[SevenNet-0 (machine-learned potential)] Mn3Pt12Cu (P4/mmm): wavenumber of the lowest-lying optical phonon at the Brillouin zone centre (negative if imaginary) = 33.13 cm^-1
[MS1] U3O8 (Cmmm), (010)-plane biaxial strain: +1.5%: volume = 15.4 A^3/atom [measured: unstrained U3O8 (C222): volume 15.08 Å³/atom (diffraction)]
[PBEsol+DMFT] Co2AuCuN (P4/mmm) (remark: not the ground state): largest persistent d-electron local moment in the paramagnet = 0.898 μB, largest instantaneous d-shell magnetic moment = 1.586 μB, mass enhancement factor = 3.256
[GW (G0W0 from r2SCAN)] Fe2As2N3Br3 (P1), lattice fixed to that of Fe2P2N3Br3: computed lowest direct band-gap energy E_dir = 1.838 eV
[rMS-RPBEl] Cu6SnGe (P4/mmm) (remark: doubtful: it includes the strain energy of another functional's geometry): formation energy from the elements = -0.01 eV per atom
[DFT-HSE06] InAgS (R-3m): computed band gap = 0.00 eV
[PET-OMat-S (machine-learned potential)] Mg5MnS6 (C2/m): modulus of rigidity (Hill average) = 49.03 GPa, Hill Young's modulus EH = 118.5 GPa, Poisson's ratio (Hill) = 0.208, longitudinal wave velocity of the polycrystalline aggregate = 6.810 km/s, transverse sound velocity vt of the polycrystalline aggregate = 4.134 km/s, elastic Debye temperature θD = 520.9 K
[DFT-r2SCAN] Ti3GaC (Pm-3m): Poisson's ratio (Hill) = 0.236, longitudinal wave velocity of the polycrystalline aggregate = 7.614 km/s, transverse sound velocity vt of the polycrystalline aggregate = 4.474 km/s, elastic Debye temperature θD = 608.9 K
[r2SCAN+D3(BJ)-ATM] BaCuAsF (P4/nmm): formation energy from the elements = -1.96 eV per atom
[DD-PBE0] zinc-blende AlN, at 12 GPa: computed lowest direct band-gap energy E_dir = 6.559 eV [measured: AlN (F-43m): smallest direct gap 5.93 eV (film, spectroscopic ellipsometry)]
[DFT-PBEsol] ordered SrIn1.5Ga0.5O4 (R-3m): volume = 14.4 A^3/atom
[B1WC] Na2LuScTe4 (P2/m): computed band gap = 1.62 eV